DFT results

Ruddlesden–Popper Li$_2$SrTa$_2$O$_7$ in No. 139, biaxially strained by +2.4% in the (001) plane | SevenNet-l3i5 (machine-learned potential) | average volume per atom: 12 A^3/atom [experiment: unstrained Li2SrTa2O7 (I4/mmm): volume 11.83 Å³/atom (diffraction)]
orthorhombic AgF$_2$ | rVV10 | ΔH$_f$: -1.3 eV per atom [experiment: formation enthalpy -1.261 eV/atom (298 K)]
tetragonal TaNi$_3$ in No. 139, at the lattice parameters of TaPd$_3$ | LAK | net magnetic moment μ: 0.0 μ_B/atom
trigonal In$_3$Ga$_2$Al$_3$N$_8$ in No. 156 | DFT (PBEsol) | average volume per atom: 13 A^3/atom
ZrSi5N8 in Pm | DFT (PBE) | lattice constant a: 7.830 Å | b lattice parameter: 3.004 Å | cell length c: 7.881 Å | mass per unit volume: 3.491 g/cm^3 | average nearest-neighbour interatomic distance: 1.761 Å | conventional unit cell angle β: 118.1 degrees
GeSb2S4 in R-3m | r2SCAN+rVV10 (remark: doubtful: it includes the strain energy of another functional's geometry) | ΔH$_f$: -0.1 eV per atom
monoclinic Ga$_4$Al$_2$P$_3$As$_3$ in No. 8, uniaxially strained by +1% along [010] | mBJ | calculated smallest direct gap: 1.784 eV
CsCl-type PdLi in No. 221 | DFT (LDA) (remark: without LO-TO splitting) | highest-frequency Γ mode without LO–TO splitting: 407 cm⁻¹